DFT results

ordered NiGe₀.₅Si₀.₅ (P2₁/m, no. 11) by SevenNet-0 (machine-learned potential) => V/N 13 A^3/atom
InGaAsSb (Pmm2), -2.4% biaxial strain in the (001) plane by PBE => V/N 29 A^3/atom
tetragonal PbTiO3 (P4mm) by PBEsol => V/N 13 A^3/atom; vs observed: volume = 12.62 Å³/atom (298 K, diffraction)
rock salt rubidium hydride by r2SCAN => V/N 27 A^3/atom; vs observed: volume = 27.50 Å³/atom (diffraction)
ordered Cd₀.₂₅Zn₀.₇₅O (P4̄m2, no. 115) by r2SCAN => V/N 13 A^3/atom
monoclinic Ga2S3 (Cc) by PBE+D3(BJ) => V/N 21 A^3/atom; vs observed: volume = 21.34 Å³/atom (294 K, diffraction)
Hf₃Si₃As₈ (C2, no. 5) by PET-OMat-S+D3(BJ) (machine-learned potential) => V/N 22 A^3/atom
PbSiGe₂ (P3m1, no. 156) by PBEsol => V/N 26 A^3/atom
scandium orthoaluminate (R3c, no. 161) by PET-OMat-S (machine-learned potential) => V/N 10 A^3/atom; vs observed: ScAlO3 (Pnma): volume = 9.30 Å³/atom (293 K, diffraction)
ordered Mg₀.₅Zn₀.₅O (P4̄m2, no. 115), (110) in-plane biaxial strain of -2.4% by PBE+D3(BJ) => V/N 12 A^3/atom
B2 MgSc (Pm-3m) by PBE => V/N 23 A^3/atom
RhPt₂Ni (P3m1, no. 156) by PBEsol => V/N 14 A^3/atom
zinc dichloride (P3̄m1, no. 164) by rev-vdW-DF2 => V/N 21 A^3/atom; vs observed: ZnCl2 (P21/c): volume = 25.10 Å³/atom (diffraction)
ordered Sn₀.₁₂₅Si₀.₈₇₅C (P3m1, no. 156), (0001) in-plane biaxial strain of +0.8% by GFN1-xTB (tight binding) => V/N 12 A^3/atom
Sr₂TiSnO₆ (I4/m, no. 87) by LDA => V/N 12 A^3/atom
alpha-PbO2-type germanium oxide (Pbcn, no. 60) by rigid-ion Morse (force field) => V/N 9 A^3/atom; vs observed: GeO2 (P42/mnm): volume = 9.22 Å³/atom (diffraction)
dipotassium peroxide (P6̄2m, no. 189) by PBE => V/N 19 A^3/atom; vs observed: KO (Cmce): volume = 19.10 Å³/atom (diffraction)
SnSi₂ (I4̄m2, no. 119), (110) in-plane biaxial strain of +0.8% by PET-MAD-S 1.6 (machine-learned potential) => V/N 25 A^3/atom
Mg₄Zn₃O₇ (R3̄m, no. 166), ordered R3̄m structure with 29% unlike-atom pairs by PBE => V/N 10 A^3/atom
alpha-tungsten diphosphide, ε_[010] = -0.8%, uniaxial by PBEsol => V/N 14 A^3/atom; vs observed: unstrained WP2 (C2/m): volume = 14.60 Å³/atom (diffraction)
indium(III) fluoride (R3̄c, no. 167), R3̄c symmetry prior to optimization by PBEsol => V/N 15 A^3/atom; vs observed: volume = 15.19 Å³/atom (diffraction)
W₃GeSi₅ (Fmm2, no. 42), pressurized to 12 GPa by PET-MAD-S 1.6 (machine-learned potential) => V/N 13 A^3/atom
ordered Cd₀.₅Zn₀.₅S (P3m1, no. 156), (0001) in-plane biaxial strain of +2.4% by PBE => V/N 24 A^3/atom
half-Heusler yttrium platinum bismuth, (111) in-plane biaxial strain of -1.5% by PET-OMat-S (machine-learned potential) => V/N 25 A^3/atom